When Ge2ScBiSeTe4 (Cm) is calculated with PET-OMat-S (machine-learned potential), the volume is 31.0 Å³ per atom.
When Cd3ZnS2Se2 (R3m) is calculated with DFT-PBEsol, the volume is 25.0 Å³ per atom.
When 3C-SiC is calculated with DFT-r2SCAN, the volume is 10.3 Å³ per atom. In experiments on SiC (F-43m), the volume is 10.35 Å³/atom (diffraction).
We ran revTPSS on Al2In2PAs2Sb (Pmm2) and found that its volume is 26.4 Å³ per atom.
When TiMoAl6 (C2/m) is calculated with EAM (force field) (remark: doubtful: it relaxed to a cell whose proportions differ from the given one's by over 8%), the volume is 17.0 Å³ per atom.
When ThRu3B2 (P6/mmm) is calculated with DFT-PBEsol, the volume is 13.2 Å³ per atom. Experiment gives it a volume of 13.54 Å³/atom (diffraction).
We ran MACE-MPA-0 (machine-learned potential) on VPtNi (Imm2) and found that its volume is 13.2 Å³ per atom.
We ran DFT-PBEsol on FeCo2 (P-6m2) and found that its volume is 10.3 Å³ per atom.
We ran PET-MAD-S 1.6+D3(BJ) (machine-learned potential) on Bi3SbTe6 (Pm) and found that its volume is 34.5 Å³ per atom.
We ran Stillinger-Weber (force field) on 6H-ZnS (P63mc) and found that its volume is 19.7 Å³ per atom. When ZnS (16-layer polytype, P63mc) is measured, the volume is 19.78 Å³/atom (diffraction).
When Cd10Se8TeS (C222) is calculated with PET-MAD-S 1.6+D3(BJ) (machine-learned potential), the volume is 28.6 Å³ per atom.
We ran DFT-PBE on In5P3As2 (Imm2) and found that its volume is 27.5 Å³ per atom.
We ran DFT-PBEsol on TiSiO4 (Pmc2_1) and found that its volume is 18.7 Å³ per atom.
We ran DFT-PBE on rock-salt MgS (Fm-3m) and found that its volume is 18.2 Å³ per atom. When it is measured, the volume is 17.61 Å³/atom (diffraction).
When InAlO3 (R-3c) is calculated with MACE-MPA-0 (machine-learned potential), the volume is 10.3 Å³ per atom.
We ran SevenNet-l3i5 (machine-learned potential) on α-quartz GeO2 (P3_221) and found that its volume is 14.4 Å³ per atom. Measurements on GeO2 (P3221) find a volume of 13.54 Å³/atom (298 K, diffraction).
When BaCaF4 (R-3m) is calculated with DFT-PBEsol, the volume is 16.5 Å³ per atom.
When zinc-blende SiGe is calculated with DFT-PBEsol, the volume is 21.3 Å³ per atom.
We ran DFT-PBEsol on Zr3CN2 (P6_322) and found that its volume is 12.1 Å³ per atom.
We ran DFT-PBE on Cr3Si-type Mo3Al and found that its volume is 15.3 Å³ per atom.
When PtCuTe2 (P4/mmm) is calculated with DFT-PBEsol, the volume is 20.3 Å³ per atom.
We ran PBE+D3(BJ) on W3MoSe4TeS3 (Pm) and found that its volume is 19.4 Å³ per atom.
We ran SevenNet-l3i5 (machine-learned potential) on MgGe3O4 (P21/m) and found that its volume is 13.5 Å³ per atom.
We ran PBEsol+D3(BJ) on HgZnF4 (Cmmm) and found that its volume is 13.9 Å³ per atom.